* InAl$_{7}$As$_{5}$Bi$_{3}$ in R3m, #160: r2SCAN min. optical phonon freq. at Γ (imag. as negative) 23.77 cm⁻¹
* SrZn$_{2}$F$_{6}$ in P-31m, #162, +1% strain applied along the [1-100] axis: r²SCAN+D3(BJ)-ATM calculated energy band gap 5.38 eV
* VO$_{2}$ in Fm-3m, #225: PBEsol+DMFT largest paramagnetic-state d-shell local moment at long times 1.009 Bohr magnetons, largest equal-time local magnetic moment of any d shell 1.552 Bohr magnetons
* MnHfF$_{6}$ in R-3, #148: HSE06 (remark: doubtful) directional harmonic mean hole mass ⟨1/m$_{h}$*⟩⁻¹ 1.633 m₀
* CaZrO$_{3}$ in R-3, #148: HSE06 calculated energy band gap 6.53 eV
* Hf$_{3}$PdAg$_{2}$ in P4/mmm, #123: PET-OMat-S (machine-learned potential) (remark: doubtful: it relaxed to a cell whose proportions differ from the given one's by over 8%) compression modulus 124 GPa
* LaRhAl$_{4}$Si$_{2}$ in P4/mmm, #123: PBEsol elastic stiffness c33 192.9 GPa, elastic stiffness c44 70.20 GPa, ν$_{H}$ 0.274, speed of sound (longitudinal, polycrystalline) 6.232 km s⁻¹, isotropic aggregate V$_{S}$ 3.478 km s⁻¹, elastic-constant Debye temperature T$_{D}$ 441.2 K; vs experiment: Debye temperature = 414 K (tetragonal, isostructural to EuRhAl4Si2, single crystal, calorimetric, heat capacity)
* Ti$_{3}$Cu$_{2}$Al in P4/mmm, #123: r2SCAN c-axis resistivity scaling figure of merit (ρ$_{0λ}$) 22.19 10⁻¹⁶ Ω m²